Computed values

SnSi3C4 in #156, +0.75% biaxial strain in the (0001) plane
functional: GFN1-xTB (tight binding)
energy relative to the unstrained cell: 2.003 meV/atom
mean in-plane stress, positive in tension: 3.592 GPa

Mg4S2SeTe in #74, Imma order with 62% unlike pairs
functional: PBEsol
volume: 20.2 Å³ per atom

w-BN in #186, -0.8% biaxial strain in the (10-10) plane
functional: PET-OMat-S (machine-learned potential)
volume: 5.9 Å³ per atom
experiment: unstrained BN (F-43m): volume = 5.91 Å³/atom (diffraction)

WMoN2 in #9
functional: MACE-MPA-0 (machine-learned potential)
remark: doubtful; without LO-TO splitting
highest zone-center phonon frequency: 660 cm⁻¹

Ag2TaNbO6 in #146
functional: PBE
calculated smallest direct gap: 1.988 eV

antifluorite Li2O, +1.6% biaxial strain in the (111) plane
functional: PBE
energy relative to the unstrained cell: 2.198 meV/atom
mean in-plane stress, positive in tension: 2.577 GPa

Sc5Al2N7 in #166, -2% uniaxial strain along [0001]
functional: PBE
lattice constant a: 3.130 Å
lattice constant c: 52.09 Å
density: 4.248 g/cm³
mean distance to the nearest neighbour: 2.178 Å
shortest distance from Sc to its first shell of neighbours: 2.220 Å
longest distance from Sc to its first shell of neighbours: 2.224 Å

PdFe2Co in #187
functional: PET-OMat-S (machine-learned potential)
remark: without LO-TO splitting
highest zone-center phonon frequency: 235 cm⁻¹

HfWC2 in #166
functional: AM05
volume: 11.0 Å³ per atom

ErTaO4 in #119
functional: PBEsol
volume: 14.5 Å³ per atom
experiment: ErTaO4 (P2/c): volume = 12.17 Å³/atom (diffraction)

In3PAs2 in #44
functional: PBE
lowest optical phonon at the zone centre (negative if imaginary): 52.22 cm⁻¹

Mo3ReS5Se3 in #6, +1.5% biaxial strain in the (001) plane
functional: PBE+D3(BJ)
volume: 18.3 Å³ per atom

CeRu2Si2 in #139, -1.5% biaxial strain in the (001) plane
functional: r²SCAN
density of states within about 0.2 eV of the Fermi level: 1.077 states/eV per atom
energy relative to the unstrained cell: 8.900 meV/atom
mean in-plane stress, positive in tension: -5.402 GPa

Rh3Te8 in #148, -0.75% uniaxial strain along [1-100]
functional: PET-OMat-S (machine-learned potential)
volume: 25.1 Å³ per atom

ZrTa2N3 in C2/m
functional: PBE
density of states within about 0.4 eV of the Fermi level: 0.390 states/eV per atom

Sn2PbSi in #160
functional: PBE
volume: 33.7 Å³ per atom

Au3NbSe4 in #215
functional: PET-OMAD-S (machine-learned potential)
formation energy: -0.29 eV per atom

ScInSi2O7 in C2, +3% uniaxial strain along [010], other dimensions held
functional: rSCAN
calculated band gap: 3.77 eV

Co2Pt3Si10 in #139
functional: PBEsol
calculated band gap: 0.00 eV

HfZrO4 in #115
functional: PBEsol
density: 8.442 g/cm³
mean distance to the nearest neighbour: 2.062 Å
lattice constant a: 3.567 Å
lattice constant c: 5.160 Å
mean distance from the Zr site to its 4 nearest neighbours: 2.066 Å

PrSc3B4O12 in R32
functional: HSE06
net magnetic moment: 0.10 μB per atom

Mo2RhNiAl4 in #166, at 12 GPa
functional: PBE
density of states within about 0.2 eV of the Fermi level: 1.035 states/eV per atom

AgAlNCl in #160
functional: vdW-DF-cx
remark: doubtful
mean Fermi velocity: 2.283 10⁵ m/s

Nb3VO8 in #65
functional: AM05
density of states within about 0.4 eV of the Fermi level: 0.503 states/eV per atom
spin polarisation near the Fermi level: 31.17 %
largest spin moment on one atom: 1.816 μB

In3PAsSb in #44
functional: PET-MAD-S 1.6 (machine-learned potential)
shear modulus (Hill average): 25.21 GPa
Young's modulus (Hill average): 65.41 GPa
Poisson's ratio (Hill average): 0.297
Vickers hardness (empirical estimate): 3.806 GPa
longitudinal speed of sound in a polycrystal: 4.037 km/s
transverse speed of sound in a polycrystal: 2.168 km/s

Cd3SSe2 in #8, -0.5% uniaxial strain along [001]
functional: MACE-MPA-0 (machine-learned potential)
volume: 28.8 Å³ per atom

LiAgS2 in Pnnm
functional: B3LYP
calculated smallest direct gap: 1.975 eV

Sc2Ge2Se5 in #164
functional: rVV10
hole mass (harmonic mean over directions): 0.629 m_e
shear modulus (Hill average): 22.67 GPa
Young's modulus (Hill average): 57.73 GPa
elastic constant C11: 94.03 GPa
elastic constant C12: 27.25 GPa

wurtzite ZnSe in P63mc
functional: PBEsol
density: 5.345 g/cm³
mean distance to the nearest neighbour: 2.441 Å
lattice constant a: 3.980 Å
lattice constant c: 6.539 Å
mean distance from the Zn site to its 4 nearest neighbours: 2.442 Å
experiment: density = 5.26 g/cm³ (wurtzite, 300 K), a = 3.996, c = 6.55 Å (wurtzite)

NaFeVO4 in #63
functional: PBE+U
largest spin moment on one atom: 3.730 μB

Zn3In2S6 in #156, +0.75% uniaxial strain along [1-100]
functional: r2SCAN+D3(BJ)
volume: 21.3 Å³ per atom
experiment: unstrained Zn3In2S6 (P3m1): volume = 22.29 Å³/atom (diffraction)

Mo2S3Se in #156
functional: HSEsol
calculated band gap: 1.20 eV
experiment: Mo2S3Se (alloy, P63/mmc): optical gap = 1.79 eV (1 layer, photoluminescence)